| formula | space group | experiment | method | remark | atomic volume [A^3/atom] |
|---|---|---|---|---|---|
| Zn2In2S5 | R3m | volume = 22.00 Å³/atom (diffraction) | revTPSS | - | 22 |
| L10 FePt | P4/mmm | volume = 13.80 Å³/atom (diffraction) | HSE06 hybrid DFT | - | 14 |
| B1 PrAs | - | volume = 26.96 Å³/atom (diffraction) | optB88-vdW | - | 28 |
| Na2In2SiS6 | Cc | volume = 24.43 Å³/atom (293 K, diffraction) | B3LYP | - | 27 |
| AgBiP2Se6 | R-3 | volume = 25.30 Å³/atom (293 K, diffraction) | revPBE+D3 | - | 24 |
| cubic RbBH4 | F-43m | - | vdW-DF2 | - | 14 |
| NaCl-type BaTe | - | volume = 42.62 Å³/atom (diffraction) | MS2 | - | 44 |
| LuNiC2 | Amm2 | - | LAK | - | 12 |
| HoPt3 | Pm-3m | volume = 16.71 Å³/atom (diffraction) | HSE06+D3 | - | 16 |
| BaCrO4 | Pnma | volume = 15.38 Å³/atom (diffraction) | AM05 | - | 15 |
| Fe2As | P4/nmm | volume = 13.10 Å³/atom (diffraction) | revPBE+D3 | - | 12 |
| otavite (CdCO3) | R-3c | volume = 11.39 Å³/atom (diffraction) | DFT (PBE) | - | 12 |
| LaB6 | Pm-3m | volume = 10.26 Å³/atom (diffraction) | HSE06+D3 | - | 10 |
| spinel CdCr2O4 | Fd-3m | volume = 11.34 Å³/atom (diffraction) | r2SCANh | - | 11 |
| Cs2Hg3I8 | Cm | volume = 45.23 Å³/atom (294 K, diffraction) | HSE06 hybrid DFT | it relaxed far from the starting structure | 52 |
| spinel ZnMn2O4 | - | volume = 10.80 Å³/atom (diffraction) | AM05 | - | 11 |